Computed values

Within r2SCAN meta-GGA, the (010) monoclinic Al$_3$Cu$_4$AgPt$_2$ surface (Cm, #8) (film thickness 6.3 Å) is found to have a work function φ of 4.56 eV. A cadmium dopant on a zinc site (Cd$_{Zn}$) (next to 2 S and 2 Se) in orthorhombic Zn$_3$S$_2$Se (Imm2, #44) (1/15 substitution) was studied in DFT (PBEsol), where its theoretical largest eigenvalue gap in the neighborhood of the Fermi level equals 1.578 eV and its theoretical electronic gap between occupied and empty levels equals 1.578 eV. the (100) tetragonal BeLiP surface (P4/nmm, #129) (film thickness 3.6 Å) was studied in PBE+D3(BJ) (remark: doubtful: it includes the strain energy of another functional's geometry), where its E$_{surf}$ equals 1.01 J m⁻². monoclinic AlIn$_2$As$_3$ (Pm, #6) was studied in r2SCAN meta-GGA, where its In–neighbour distance averaged over the 4 closest atoms equals 2.629 Å. An indium dopant on a tin site (In$_{Sn}$) in rhombohedral Sn$_2$RbKO$_3$ (R$\bar{3}$m, #166) (1/8 substitution) was studied in PBEsol+D3 (remark: doubtful), where its net spin magnetic moment per cell equals 0.404 μ_B and its largest local spin magnetic moment μ$_{spin}$ equals 0.148 μ_B. Experimentally, SiO2 (amorphous) has an ionisation energy of 9.4 eV. The (001) surface of α-cristobalite SiO2 (P41212) (8.8 Å film) was studied in HSE06 hybrid DFT, where its E$_{vac}$ − E$_{VBM}$ equals 9.30 eV. When bulk GeO2 (hexagonal, quartz type, P3121) is measured, the band gap is 6.6 eV. Within DFT (PBEsol), the (0001) α-quartz GeO$_2$ surface (P3$_2$21, #154) (film thickness 9.6 Å) is found to have a theoretical lowest direct band-gap energy E$_{dir}$ of 3.313 eV. LiNO2(110) (Imm2, no. 44) (13.9 Å film) was studied in DFT (PBEsol), where its E$_{vac}$ − E$_{VBM}$ equals 6.25 eV. the (100) orthorhombic ZrS$_2$ surface (Pca2$_1$, #29) (film thickness 9.6 Å) was studied in HSE06 hybrid DFT, where its electron affinity (EA) equals 2.73 eV. Measurements on Au (fcc, Fm-3m) find a mean surface energy of 1.4 J/m² (solid surface tension). the (001) fcc Au surface (film thickness 6.2 Å) was studied in DFT (PBE) (remark: doubtful: it includes the strain energy of another functional's geometry), where its E$_{surf}$ equals 0.89 J m⁻². Al2NP (P3m1) was studied in PET-OMat-S (machine-learned potential), where its cell volume per atom equals 15.2 Å³/atom. Within DFT (PBEsol), a (110)-cut slab of SnBeP$_2$ (thickness ≈ 10 Å, indices referred to the ordered cell, Sb substituted for the outermost P) is found to have an E$_{vac}$ − E$_{VBM}$ of 4.64 eV. the (110) Heusler SnFe$_2$Ti surface (Fm$\bar{3}$m, #225) (film thickness 8.4 Å) was studied in r2SCAN meta-GGA (remark: doubtful), where its E$_{surf}$ equals 2.37 J m⁻². Al4AsP3 (P-43m) was studied in MACE-MPA-0 (machine-learned potential), where its cell volume per atom equals 21.3 Å³/atom. Within DFT (PBE), the (100) tetragonal ordered Mg$_{0.75}$Zn$_{0.25}$O surface (I4/mmm, #139) (film thickness 8.5 Å) is found to have an E$_{vac}$ − E$_{VBM}$ of 4.83 eV. Within DFT-LDA, an oxygen dopant on a nitrogen site (O$_{N}$) (next to 6 Sc) in trigonal InSc$_2$N$_3$ (P$\bar{3}$m1, #164) (1/12 substitution) (remark: doubtful: it includes the strain energy of another functional's geometry) is found to have a substitution energy E$_{sub}$ of -2.41 eV. the (10$\bar{1}$0) rhombohedral AuLiF$_6$ surface (R$\bar{3}$, #148) (film thickness 5.8 Å) was studied in HSE06@PBE, where its theoretical lowest direct band-gap energy E$_{dir}$ equals 2.882 eV. Within DFT (PBE), the (11$\bar{2}$0) CuPt-type In$_{0.5}$Ga$_{0.5}$As surface (film thickness 8.4 Å) is found to have an E$_{surf}$ of 0.44 J m⁻². Within DFT (PBE), the (10$\bar{1}$0) trigonal Zn$_5$MgO$_6$ surface (P31m, #157) (film thickness 4.9 Å) is found to have an E$_{vac}$ − E$_{VBM}$ of 6.15 eV. Within MACE-MPA-0 (machine-learned potential), the (11$\bar{2}$0) delafossite CoPtO$_2$ surface (film thickness 5.7 Å) is found to have an E$_{surf}$ of 0.97 J m⁻². Within r2SCAN meta-GGA, NiPt7GeSi7 (Pm) is found to have an E$_f$ of -0.63 eV/atom. Measurements on MgSiO3 (Pbca) find a volume of 10.39 Å³/atom (diffraction). Within DFT (PBEsol), monoclinic MgSiO$_3$ (C2/m, #12) is found to have a cell volume per atom of 9.2 Å³/atom. tetragonal Nb$_3$ZrPb$_2$Ba$_2$O$_{12}$ (I4mm, #107) was studied in DFT (PBEsol), where its E$_f$ equals -2.62 eV/atom. Within DFT-LDA, the (100) monoclinic Al$_3$GaIn$_2$As$_6$ surface (C2/m, #12) (film thickness 13.6 Å) is found to have an E$_{surf}$ of 0.65 J m⁻².